DFT results

At the DFT-PBE level, a Pt_Li center (site 1 of 2) in Li₂TaNbO₆ [R3] (1 in every 8 substituted) shows a substitution energy of 6.74 eV. At the DFT-PBEsol level, the rutile MgF₂(001) surface [P4₂/mnm] (film thickness 13.7 Å) shows an ionization potential of 7.82 eV. At the DFT-PBE level, a Va_Zr (q = 0) center in ZrN [Cmcm] (in-plane strain: +2.25% biaxial, plane: (101̄0), cell size: 32 atoms, μ_Zr at the Zr-rich limit) shows a formation energy of 4.12 eV. At the r2SCAN+D3(BJ) level, SnC₂SiO₈ [Imm2] shows a hole mass (harmonic mean over directions) of 2.597 m_e. At the PET-MAD-S 1.6+D3(BJ) (machine-learned potential) level, ScInN₂ [Cm] shows a formation energy of -1.15 eV per atom. At the DFT-PBE level, TaNbCN [P3m1] ((0001) biaxial strain ε_∥ = -2.4%, ordered-cell indexing) shows a lattice constant a of 3.189 Å and a lattice constant c of 6.037 Å. According to EAM (force field), CsCl-type NiAl has a volume of 13.3 Å³ per atom. Experiment gives it a volume of 11.96 Å³/atom (diffraction). At the DFT-HSE06 level, GdLuO₃ [Pnma] shows a net magnetic moment of 1.40 μB per atom.